Compound  Space group  System  experimental value  Method  Remark  Result
orthorhombic Mn2Fe3Zn3  Pmmm  -  -  DFT-PBEsol  -  average volume per atom 12.0 Å^3/atom
double perovskite Pb2FeMoO6  -  in the Ba2FeMoO6 lattice  -  LAK  doubtful  net spin moment 0.40 μ_B/atom
tetragonal Rb2CaMgBi2  P-4m2  -  -  hybrid DFT (HSE06)  -  me* 0.11 m_e
chalcostibite CuSbS2  Pnma  -  a = 6.018, b = 3.796, c = 14.495 Å (diffraction, on the paper's own axes), density 5.011 g/cm³ (chalcostibite, calculated from X-ray cell)  HSE06+D3  -  lattice parameter a 6.031 angstrom; b 3.767 angstrom; cell length c 14.38 angstrom; mass per unit volume 5.071 g/cm3; mean NN distance 2.338 angstrom
rhombohedral perovskite LaCuO3  -  -0.5% (0001) biaxial strain  unstrained LaCuO3 (R-3c): volume 11.54 Å³/atom (diffraction)  vdW-DF-cx  -  average volume per atom 11.4 Å^3/atom
monoclinic LaAu2BiS4  P2/m  -  -  MACE-MPA-0 (machine-learned potential)  doubtful: it relaxed to a cell whose proportions differ from the given one's by over 8%  average volume per atom 23.1 Å^3/atom
antipolar orthorhombic zirconium oxide  -  -  ZrO2 (monoclinic, P21/c): smallest direct gap 5.3 eV (electron energy loss spectroscopy)  DFT (r2SCAN)  -  calculated minimum direct band gap 4.392 eV
Ti2NbAl9  C2/m  +1% biaxial strain in the (001) plane  -  PET-MAD-S 1.6 (machine-learned potential)  -  average volume per atom 15.9 Å^3/atom
orthorhombic Al8N2P4SbAs  Amm2  under uniaxial strain of -2.25% in the [001] direction  -  DFT (LDA)  -  density of states N(E) averaged over approximately EF ± 0.4 eV 0.056 states/eV per atom
rhombohedral KAsSeTe  R3m  -  -  DFT (LDA)  doubtful  harmonic average of the effective mass of holes over crystal directions 0.915 m_e
monoclinic ordered GaSb0.25As0.75  Pm  -  GaSb0.25As0.75 (alloy, F-43m): band gap 1.08 eV (film, 300 K, photoemission)  GW (G0W0@r²SCAN)  -  calculated E_gap 0.62 eV
tetragonal TiFe2In  P4/mmm  -  -  MACE-MPA-0 (machine-learned potential)  -  ΔEf 0.00 eV per atom
tetragonal Zn4NiMnGa2  P4/mmm  -  -  DFT (r2SCAN)  not the ground state  ΔEf 0.03 eV per atom
anti-rutile dititanium nitride  -  -  -  DFT-PBEsol  -  density of states N(E) averaged over approximately EF ± 0.2 eV 0.476 states/eV per atom
hexagonal KSnAs  P63mc  -  -  SCAN  -  me* 0.10 m_e
tetragonal zinc titanium nitride  I-42d  -  -  DFT-PBEsol  -  me* 0.70 m_e
rhombohedral Na4ZnBi2  R-3m  -  -  PET-MAD-S 1.6+D3(BJ) (machine-learned potential)  -  ΔEf -0.38 eV per atom
monoclinic ordered LaZn1.5Cd2.5  C2  -  -  v2-sregTM  -  density of states N(E) averaged over approximately EF ± 0.2 eV 0.559 states/eV per atom
A15 Cr3Ge  -  -  -  DFT (r2SCAN)  -  average volume per atom 11.7 Å^3/atom
trigonal LaPtSbO6  P312  -  -  DFT (r2SCAN)  doubtful  me* 2.79 m_e
Ba2CuNi3P8  P-4m2  -3.6% uniaxial strain along [110]  -  hybrid DFT (HSE06)  -  density of states N(E) averaged over approximately EF ± 0.4 eV 0.219 states/eV per atom
rhombohedral Hf2Mn3Ni  R-3m  -  -  PET-OMat-S (machine-learned potential)  without LO-TO splitting  maximum zone-center phonon frequency (no LO-TO splitting) 316 cm⁻¹
orthorhombic Pd6AlSb  Cmmm  -  -  DFT-PBEsol  doubtful: it relaxed to a cell whose proportions differ from the given one's by over 8%  ΔEf -0.54 eV per atom
trigonal Hg2Cd6S7Se  P3m1  -  -  hybrid DFT (HSE06)  -  calculated minimum direct band gap 1.304 eV